Simulation summary

Crystal & Space group & System & Method & Result & measured \\
\hline
chalcopyrite MgSiP2 & - & - & r2SCANh & calculated band gap 2.1 eV & band gap 2.2 eV \\
As1 Be2 Ge2 P3 & C2 & temperature: 300, carriers: holes, doping: 19 & r2SCAN & ratio of the best axis's peak power factor with holes at 300 K by AMSET to the worst axis's at that doping 1.2; holes' deformation potential 1.8 eV; electronic permittivity, as AMSET was given it 10.0; static permittivity, as AMSET was given it 11.1; polar phonon's effective energy 43 meV; longitudinal modulus, as AMSET was given it 178 GPa & - \\